DFT results

With GW (G0W0 from PBE), we obtain for BAl3N4 in P-43m a calculated minimum direct band gap of 4.636 eV.
Calculations on In3Ag5Cu2 in Pm (-3% biaxial strain parallel to (001)) with DFT-LDA yield a mean density of states in a window of roughly ±0.2 eV centred on EF of 0.337 states/eV per atom.
Calculations on TaBiBa2O6 in Amm2 (fixed Pb2BiTaO6 cell) with GGA-PBEsol yield a calculated band-gap energy of 1.08 eV. Measurements on TaBiBa2O6 (R-3) find a band gap of 3.2 eV (film, 40 nm, optical absorption).
Calculations on GaAu in P3m1 with GGA-PBE yield a mean density of states in a window of roughly ±0.4 eV centred on EF of 0.320 states/eV per atom.
Calculations on WTa3C4 in C2/c (+1.6% [100] uniaxial strain) with PET-MAD-S 1.6 (machine-learned potential) yield an atomic volume of 11.0 Å³/atom.
Calculations on ZrSiS in P4/nmm (+1% biaxial strain in the (001) plane) with DFT-LDA (remark: without LO-TO splitting) yield an ω_max(Γ) of 348 cm^-1. In experiments on unstrained ZrSiS (tetragonal PbFCl-type, P4/nmm), the highest zone-centre phonon is 347 cm⁻¹ (single crystal, 300 K, Raman spectroscopy).
With HSE, we obtain for ordered Sc0.5In0.5N in P-3m1 a calculated band-gap energy of 1.78 eV.
With GGA-PBEsol, we obtain for MnV2Si in Fm-3m a mean density of states in a window of roughly ±0.2 eV centred on EF of 1.362 states/eV per atom, an average band velocity magnitude at EF of 2.383 10⁵ m/s and a maximum local spin moment of 0.968 μB.
Calculations on a sheet of HfPtSe2Te2 with DFT-LDA yield a mean density of states in a window of roughly ±0.2 eV centred on EF of 0.190 states/eV per atom.
With GGA-PBEsol, we obtain for Ti2CaBaO6 in Imm2 a CBM effective mass of 0.90 m0.
Calculations on AlGa2Sb3 in I-4m2 with HSE06@PBE yield a calculated band-gap energy of 0.98 eV.
With GFN1-xTB (tight binding), we obtain for GeSi2N4 in Pm (+1.2% biaxial strain in the (100) plane) a calculated band-gap energy of 3.50 eV.
Calculations on ordered In0.5Al0.5Sb in P3m1 (+1% [11-20] uniaxial strain) with PET-OMAD-S (machine-learned potential) (remark: without LO-TO splitting) yield an ω_max(Γ) of 296 cm^-1.
Calculations on NbTi7 in Im-3m with GGA-PBE yield a mean density of states in a window of roughly ±0.2 eV centred on EF of 2.172 states/eV per atom.
Calculations on Al2FeB6 in C2/m with GGA-PBEsol yield a cell length a of 8.115 Å, a lattice parameter b of 2.968 Å, a lattice parameter c of 6.105 Å, a density of 3.973 g/cm3, an average nearest-neighbor distance ⟨dNN⟩ of 1.908 Å and a β angle of the conventional unit cell of 96.82 deg.
With DFT-LDA, we obtain for a two-dimensional (2D) nanosheet of SnTaS2Se2 (isotropic in-plane strain of +0.8%) an average nearest-neighbor distance ⟨dNN⟩ of 2.498 Å, a thickness between the outermost atoms of 3.030 Å, a distance from sulfur to the closest atom in its first coordination shell of 2.411 Å and a longest S bond length in the first coordination shell of 2.722 Å.
Calculations on VMnCuF6 in P42nm with HSE yield a maximum local spin moment of 4.638 μB.
Calculations on WSnS2Se2 in P2/m with DFT-LDA yield a mean density of states in a window of roughly ±0.2 eV centred on EF of 0.430 states/eV per atom.
Calculations on Rb2Te in P63/mmc (3 GPa) with HSE yield a calculated minimum direct band gap of 2.910 eV.
Calculations on In8TeSSe6 in Cm (+0.8% biaxial strain parallel to (100)) with PET-MAD-S 1.6+D3(BJ) (machine-learned potential) yield a strain-induced change in total energy of 1.015 meV atom⁻¹ and a mean in-plane stress (negative in compression) of 0.653 GPa.
With GGA-PBEsol, we obtain for FeCoB2 in I-4m2 (-1% uniaxial strain along [100]) a lattice parameter c of 14.61 Å, a density of 7.374 g/cm3, an average nearest-neighbor distance ⟨dNN⟩ of 1.941 Å, a distance from boron to the closest atom in its first coordination shell of 1.790 Å, a longest B bond length in the first coordination shell of 1.802 Å and an average transverse strain of 0.318 %.
Calculations on PtHgIn in P3m1 with CHGNet 0.3.0 (machine-learned potential) yield an atomic volume of 22.7 Å³/atom.
Calculations on InSb with r2SCAN+rVV10 yield an atomic volume of 34.8 Å³/atom. When it is measured, the volume is 33.98 Å³/atom (diffraction).
Calculations on Al8Ni4Co3Rh in P4/mmm (+0.75% shear, axes [110] and [001]) with DFT-LDA yield a mean density of states in a window of roughly ±0.4 eV centred on EF of 0.503 states/eV per atom, a strain-induced change in total energy of 0.285 meV atom⁻¹ and a shear stress of 1.063 GPa.